DFT results

With PBE, we obtain for TiWB3 [Cmcm] an enthalpy of formation of -0.79 eV atom⁻¹.
With r2SCAN+rVV10, we obtain for Cu₆BaP₂ [P4/mmm, No. 123] a V/N of 15.8 A^3/atom.
With r2SCAN, we obtain for MgNi3O4 [Pm-3m] a largest local moment of 1.57 μ_B, a μ_0M_s of 0.00 T and an energy gain of the FM state over the most stable alternative spin configuration of -183 meV per magnetic atom.
Calculations on VTiAs [I4/mmm, No. 139] with r2SCAN yield a rigidity modulus of 72 GPa and an elastic modulus of 188 GPa.
Calculations on Sn₂Co₆Mn₃Sb [Immm, No. 71] with r2SCAN yield a largest local moment of 3.46 μ_B, a μ_0M_s of 1.19 T, a spin polarization ratio at the Fermi energy (absolute value) of 62 % and an energy gain of the FM state over the most stable alternative spin configuration of 123 meV per magnetic atom.
Calculations on Cr₃MnNa₃O₈ [R-3m, No. 166] with r2SCAN+U yield a mass per unit volume of 4.21 g/cm³ and a signed distance to the hull of all other phases (positive above) of -6 meV per atom.
With r2SCAN+U, we obtain for CoNa₂TeO₆ [R3, No. 146] an enthalpy of formation of -1.45 eV atom⁻¹.
In experiments on GaLiS2 (Pna21), the band gap is 3.93 eV (300 K, optical absorption). Calculations on beta-NaFeO2-type GaLiS₂ with HSE06 yield a calculated energy gap of 4.25 eV.
With r2SCAN, we obtain for Ba₂RbCsBr₆ [Immm, No. 71] a calculated minimum vertical gap between the valence and conduction bands of 4.97 eV.
With r2SCAN, we obtain for Al₃ErC₃ [P6₃/mmc, No. 194] a V/N of 12.3 A^3/atom.
Calculations on KBaOs2O6 [Fm-3m] with r2SCAN yield an incompressibility of 203 GPa.
Calculations on Ac₆PtI₁₀ [P-1, No. 2] with r2SCAN+rVV10 yield a mass per unit volume of 6.06 g/cm³, a signed distance to the hull of all other phases (positive above) of 38 meV per atom and a cohesion energy of 4.16 eV atom⁻¹.
With r2SCAN+rVV10, we obtain for He₂NiO₂ [R-3m, No. 166] a rigidity modulus of 18 GPa and an elastic modulus of 45 GPa.
With HSE06, we obtain for high-temperature LiBH₄ a calculated minimum vertical gap between the valence and conduction bands of 8.50 eV.
Calculations on CsCuBr2 [C2/c] with r2SCAN+rVV10 yield an enthalpy of formation of -1.21 eV atom⁻¹.
Calculations on Fe₄NaS₄ [P1, No. 1] with r2SCAN+rVV10 yield a V/N of 19.5 A^3/atom.